- tetragonal CuO4Rh2 (I41/amd), double counting: fixed, kelvin: 600: r²SCAN+DMFT at 600 K with no U on the anions and a fixed double counting magnetic-ion PDOS normalized to the total DOS at the poorer DMFT gap edge (0 when the gap is absent or determined by a wide band) 0.00 %
- trigonal Co2PtTe6 (P-31m): r²SCAN+rVV10 density 8.53 g/cc, energy above the convex hull of competing phases 11 meV/atom, energy of cohesion 3.72 eV per atom, density of states at the Fermi level 0.41 per eV per atom
- orthorhombic AgAsMoO6 (Pnma): DFT-r2SCAN density 5.26 g/cc, energy above the convex hull of competing phases 5 meV/atom, energy of cohesion 4.62 eV per atom
- tetragonal As3BaCu4 (P4/mmm): DFT-r2SCAN density 6.80 g/cc, energy above the convex hull of competing phases 28 meV/atom, energy of cohesion 3.66 eV per atom, density of states at the Fermi level 0.41 per eV per atom
- tetragonal ordered Mg0.5Cd0.5Se (P-4m2), lithium-on-magnesium substitution (LiMg): r²SCAN+rVV10, against HSE06's band edges deepest defect energy level (above the VBM or below the CBM, whichever is closer) 0.57 eV, acceptor ionisation energy (EA − EV) 0.57 eV, classical energy barrier to non-radiative capture at the defect 1.15 eV, E_peak of the acceptor emission 1.46 eV
- Zn7PbSi8Sb4As12 (P1): r²SCANh enthalpy of formation -0.15 eV per atom
- tetragonal As4Ga2MgSn (I-4): DFT-r2SCAN average volume per atom 25.1 Å³/atom
- fluorite CdF2 (Fm-3m): r²SCAN+rVV10 computed direct gap Eg^dir 4.26 eV [expt.: smallest direct gap = 8.4 eV]
- triclinic Li8NbO6 (0 0 1) surface (P-1): r²SCAN+rVV10 ionization potential (IP) 3.38 eV
- cubic AlTa7 (Im-3m): DFT-r2SCAN magnetic moment per atom 0.00 μ_B/atom
- tetragonal GeO (P4/nmm): r²SCAN+rVV10 enthalpy of formation -1.13 eV per atom [expt.: GeO (phase not stated): formation enthalpy = -254.98 kJ/mol (298 K)]
- Ba2Pt5Cu5 (Pmmm): DFT-r2SCAN bulk modulus B 128 GPa